Computed values

## Hf₅ZrN₆ in P2/m, neutral nitrogen vacancy defect (VN) (site 4 of 4), 24 atoms per supercell, pure elements as reference
LDA results
remark: doubtful: it includes the strain energy of another functional's geometry
defect formation energy: 4.45 eV

## rock-salt CsBr (001) surface, slab thickness = 7.2 Å
r²SCAN results
ionization potential: 5.91 eV
experimental value: CsBr (Pm-3m): ionisation energy = 7.29 eV (photoelectric threshold)

## PdAuSn₈ (010) surface in C222, slab thickness = 5.8 Å
PBEsol results
remark: doubtful
density of states within about 0.2 eV of the Fermi level: 0.210 states/eV per atom

## Hf₂ZrCN₂ in P3m1, neutral hafnium vacancy defect (VHf) (next to 3 C and 3 N), cell size N_atoms = 24
optB88-vdW results
density of states within about 0.4 eV of the Fermi level: 0.165 states/eV per atom

## Ga5AlN6 in P31m, (10-10) surface, 4.8 Å film
r²SCAN results
electron affinity: 4.11 eV

## Sc₅InN₆ in C2/m
PET-OMat-S (machine-learned potential) results
bulk modulus: 185 GPa

## CdHgTe2 in P3m1
AM05 results
volume: 35.1 Å³ per atom

## TaMoS₄ in C2/m, free-standing 2D crystal, N = 2 layers
PBE+D3(BJ) results
work function: 5.97 eV

## spinel Ni₂GeO₄
PBE results
largest spin moment on one atom: 1.564 μB
experimental value: ordered moment = 2.2 μB (spinel, for Ni, neutron diffraction)

## NbWO₄ in P4̄2₁m
r²SCAN results
energy of formation: -2.44 eV per atom

## RbYCdN₂ in P222
PBEsol results
volume: 24.1 Å³ per atom

## 2H-GaAs
PBE results
volume: 24.0 Å³ per atom
experimental value: GaAs (F-43m): volume = 22.59 Å³/atom (diffraction)

## Fe₄Co in R3̄m, substitutional manganese impurity at the cobalt site (MnCo), 25% Mn doping
PBE results
lattice constant a: 4.015 Å
lattice constant c: 12.30 Å
mean distance from the doped site to its 8 nearest neighbours: 2.448 Å
change in volume per atom: -1.032 %

## ordered Ge₀.₇₅Si₀.₂₅ (100) surface in C2/m, slab thickness 6.5 Å, H-passivated
HSE06@PBE results
ionization potential: 4.97 eV

## α-V₂O₅ in Pmmn
r²SCAN results
volume: 12.6 Å³ per atom
experimental value: volume = 12.65 Å³/atom (diffraction)

## orthorhombic Mo₂C (010) surface, slab thickness = 9.0 Å
LDA results
density of states within about 0.2 eV of the Fermi level: 0.707 states/eV per atom

## ordered InTe₀.₅S₀.₅ (100) surface in Pmn2₁, slab thickness = 6.3 Å
rev-vdW-DF2 results
theoretical smallest direct gap: 0.253 eV

## InS in P6₃/mmc, free-standing 2D crystal, N = 4 layers
HSE06 results
ionization potential: 6.38 eV

## MgZnGeO₄ in I2₁2₁2₁, neutral magnesium vacancy defect (VMg), 28 atoms per supercell, pure elements as reference
PBE results
defect formation energy: 8.94 eV

## Rb2Mg8YLuSb8 in C2/m
PBEsol results
shear modulus (Hill average): 25.66 GPa
Young's modulus (Hill average): 63.82 GPa
highest zone-centre vibration of the computed cell: 287.9 cm⁻¹
energy of mixing from RbMg4LuSb4 and RbMg4YSb4 in the P2/m structure: 0.226 meV/atom
Poisson's ratio (Hill average): 0.243
longitudinal speed of sound in a polycrystal: 4.058 km/s

## Ga₃As₂Sb in Cm, neutral antisite antimony on the arsenic sublattice (SbAs), 30 atoms per supercell, pure elements as reference
PBE+D3(BJ) results
remark: doubtful: it includes the strain energy of another functional's geometry
defect formation energy: 0.42 eV

## orthorhombic Co₂C, substitutional nitrogen impurity at the carbon site (NC), 12.5% N doping, +3.6% biaxial strain in the (001) plane
PBEsol results
net spin moment of the cell: 0.047 μB
largest spin moment on one atom: 0.006 μB

## NaFeAs, (100) surface slab, ca. 14 Å thick, in the ordered crystal's own setting, outermost As sites occupied by Pb
r²SCAN+rVV10 results
remark: doubtful: the cells may be in different spin or electronic states, so their differences needn't come from the stated change
work function: 3.74 eV

## ordered SnSe₀.₅Te₀.₅ (112̄0) surface in R3̄m, slab thickness = 4.3 Å
HSE06 results
ionization potential: 5.03 eV

## Ag in Fm-3m
PBE results
density: 10.06 g/cm³
mean distance from Ag to its 12 nearest neighbours: 2.931 Å
experimental value: density = 10.49 g/cm³ (cubic)

## PdPtS₂ in I4₁22
r²SCAN results
volume: 18.8 Å³ per atom

## Al3P2As in P3m1, under -1.2% of biaxial strain in the (0001) plane ({111} on the underlying cubic axes)
HSE03 results
theoretical widest gap near the Fermi level: 1.726 eV
theoretical gap between filled and empty levels: 1.726 eV

## ZrBrCl in P4/nmm, neutral chlorine vacancy defect (VCl), cell size N_atoms = 24
BLYP results
remark: doubtful
density of states within about 0.4 eV of the Fermi level: 1.050 states/eV per atom

## ordered Sb₂Se₁.₅Te₁.₅ (010) surface in C2/m, slab thickness = 4.1 Å
PBE results
electron affinity: 3.74 eV

## ordered GeS₀.₁₂₅Se₀.₆₂₅Te₀.₂₅ in Pm
optB88-vdW results
volume: 26.2 Å³ per atom

## rock-salt AlAs
PBE+D3(BJ) results
bulk modulus: 89 GPa
experimental value: AlAs (zincblende, F-43m): bulk modulus = 77 GPa

## ordered Sn₀.₅Ge₀.₅Sb₂Se₄ in C2/m, free-standing 2D crystal, 1 ML
rVV10 results
cleavage energy: 0.40 J/m²